First-principles data

compound & space group & case & method & remark & result & experiment \\
\hline
NaMg2AlSeS3 & Cm & +2% biaxial strain in the (010) plane & r²SCAN & doubtful & harmonic average of the effective mass of holes over crystal directions 1.906 m₀ & - \\
La6Al2O & Fm-3m & - & r²SCAN & - & formation energy per atom -0.81 eV atom⁻¹ & - \\
S1 Se1 W1 & R3m & - & GAM & doubtful: it includes the strain energy of another functional's geometry & energy relative to the P3m1 ordering with 13% unlike pairs -5.805 meV atom⁻¹ & - \\
Fe1 Mg1 Pd6 & Cmcm & - & PET-OMat-S (machine-learned potential) & - & bulk modulus B 116 GPa & - \\
H8 Sn1 Sr2 & C2/m & - & r²SCAN & - & volume 14.7 Å3/atom & - \\
Mn2 Nb1 O8 V1 & P2/m & - & PBEsol & - & volume 9.9 Å3/atom & - \\
Al4 C1 O4 & Cmc2$_{1}$ & - & PET-OMat-S+D3(BJ) (machine-learned potential) & - & volume 12.4 Å3/atom & volume 12.46 Å³/atom (diffraction) \\
Ag2 Cd1 Ge1 S3 Se1 & Cm & - & PBEsol & - & lowest zone-centre optic mode frequency (negative when imaginary) 31.49 cm-1 & - \\
Mn2 Ni4 Pd1 Pt1 & Pmmm & ε$_{biax}$ = +2.25% in the (001) plane, all other strains zero & MACE-MPA-0 (machine-learned potential) & - & E$_{strain}$ 15.43 meV atom⁻¹; half-trace of the in-plane stress tensor (compression negative) 8.063 GPa & - \\
Y2NiGa & P4/mmm & on the lattice of Sc2NiGa & PBEsol & - & mean density of states in a window of roughly ±0.2 eV centred on E$_{F}$ 0.519 states/eV per atom; Fermi velocity averaged over the Fermi surface 4.249 10⁵ m/s & - \\
In2 Ni2 Sr1 & C2/m & - & PBEsol & - & volume 20.7 Å3/atom & - \\
Al7 As2 P5 & R3m & - & MACE-MPA-0 (machine-learned potential) & without LO-TO splitting & top zone-centre optical mode 443 cm-1 & - \\
Nb1 Ru4 Ta1 & P-3m1 & - & PET-OMat-S (machine-learned potential) & - & formation energy per atom -0.10 eV atom⁻¹ & - \\
MoIr3 & P63/mmc & +3% uniaxial strain along [1-100], other dimensions held & LDA & - & mean density of states in a window of roughly ±0.2 eV centred on E$_{F}$ 0.643 states/eV per atom & - \\
Co1 Pt7 & Fm-3m & lattice parameters set to Ru$_{7}$Co values & HSE06 & - & theoretical energy band gap 0.00 eV & - \\
Au1 Ge4 & Ccce & -1.2% biaxial strain parallel to (010) & HSE06 & - & theoretical energy band gap 0.00 eV & - \\